Simulation summary

Within HSE03, the (110) La5PtZn4 surface [P4/mmm, No. 123] (5.2 Å film) is found to have a theoretical VBM–CBM gap of 0.00 eV.
Within r²SCAN, the (110) surface of MgCd2Te3 [Cmc21] (4.5 Å film) is found to have a surface formation energy of 0.26 J m⁻².
A thin (110)-oriented layer of La3AuZn2 (about 8 Å thick, with Hg for the outermost Au) was studied in HSE06, where its density of states within about 0.2 eV of the Fermi energy equals 0.811 states/eV per atom.
Within GGA-PBEsol, a Sn dopant on a Hg site (Sn_Hg) in Ag3Hg [Pm-3m, No. 221] (1 in 8) is found to have a density of states within about 0.4 eV of the Fermi energy of 0.268 states/eV per atom.
Within r²SCAN, a Rh dopant on a Lu site (Rh_Lu) in C-type lutetium pyrosilicate (1 in 6) is found to have a theoretical maximum bandgap in the neighbourhood of the Fermi energy of 2.419 eV and a theoretical electronic gap between occupied and empty levels of 2.419 eV. Experimentally, undoped Lu2Si2O7 (C2/m) has an optical gap of 7.15 eV (10 K, exciton peak in synchrotron VUV luminescence excitation).
Within GGA-PBEsol, ErPd2In [Fm-3m, No. 225] is found to have a mean atomic volume of 18.6 A^3/atom. In the lab, it shows a volume of 18.63 Å³/atom (diffraction).
Within HSE06, a neutral Na vacancy (site 1 of 2) in Na2NiVF7 [Imma] (44-atom cell) (remark: not the ground state) is found to have a theoretical electronic gap between occupied and empty levels of 0.275 eV, a net spin magnetic moment per cell of 15 μ_B and a highest spin moment of any atom of 1.793 μ_B.
Within r2SCAN+SOC, a neutral vacant As site (Va_As) (site 3 of 3) in Ca2Pd3AuAs4 [P-4m2, No. 115] (40-atom cell) is found to have a density of states within about 0.4 eV of the Fermi energy of 0.411 states/eV per atom.
the (110) NaTaN2 surface [I-42d, No. 122] (11.3 Å film) was studied in LDA, where its electron affinity equals 3.26 eV.
Within PET-OMAD-S (machine-learned potential), the (101) Ag2Cu3 surface [I4/mmm, No. 139] (8.2 Å film) is found to have a surface formation energy of 1.53 J m⁻².
An Ag dopant on a Cd site (Ag_Cd) in CdBi2 [I4122, No. 98] (1 in 8) was studied in SOGGA, where its density of states within about 0.4 eV of the Fermi energy equals 0.438 states/eV per atom.
Within GGA-PBEsol, Cu2NiO3 [Pmmn] (remark: not the ground state) is found to have a mean atomic volume of 9.7 A^3/atom.
Within HSE06, a neutral Ni-on-Si antisite (Ni_Si) in Ca3Ni4Si4 [I-43m, No. 217] (33-atom cell) (remark: doubtful: the average over energy may be far from the value at the Fermi level itself, and can even change the other way) is found to have a density of states within about 0.4 eV of the Fermi energy of 0.431 states/eV per atom.
Within WC, Fe3Co2Ni7 [Pmmm, No. 47] is found to have a density of states within about 0.4 eV of the Fermi energy of 0.818 states/eV per atom, a spin polarisation of the electronic states near the Fermi level of -47.21 % and a highest spin moment of any atom of 2.701 μ_B.
Ce2Br5 [P21/m] was studied in MS1 (remark: doubtful: it includes the strain energy of another functional's geometry), where its ΔHf equals -1.99 eV/atom.
Ca2Mn2CuNiAs4 [I212121, No. 24] was studied in r²SCAN, where its ΔHf equals -0.63 eV/atom.
A neutral Cu vacancy in CuIn4 [C2/m] (30-atom cell) was studied in GGA-PBEsol, where its density of states within about 0.4 eV of the Fermi energy equals 0.421 states/eV per atom.
A thin (100)-oriented layer of Au2Ag3 (about 10 Å thick, with Zn for the outermost Ag) was studied in r²SCAN, where its density of states within about 0.2 eV of the Fermi energy equals 0.302 states/eV per atom.
Ni2Fe2Pd3 [Cm, No. 8] was studied in SevenNet-l3i5 (machine-learned potential), where its mean atomic volume equals 13.2 A^3/atom.
Within r2SCAN+rVV10, a W dopant on a Pt site (W_Pt) in platinum diselenide [R-3m, No. 166] (1 in 8) is found to have a cell length a of 3.699 Å, a c of 33.44 Å, a doped-site bond distance d_avg, averaged over the 6 nearest neighbours of 2.536 Å and a volume change per atom of 0.185 %.
Within GGA-PBEsol, the (0001) ErH3O3 surface [P63/m, No. 176] (7.0 Å film) (remark: not the ground state; doubtful: the reference from which the result counts may be unsound) is found to have a surface formation energy of 0.50 J m⁻².
Within GGA-PBEsol, Sr2LaO3 [C2/m, No. 12] is found to have a density of states within about 0.4 eV of the Fermi energy of 0.255 states/eV per atom.
Within HSE06+D3, AsP5 [Cm, No. 8] is found to have a mean atomic volume of 20.5 A^3/atom.
ZrSn3S8 [Cm, No. 8] was studied in rev-vdW-DF2, where its ΔH_mix relative to SnS2 (P63mc) and ZrS2 (P63mc) equals 34.19 meV per atom.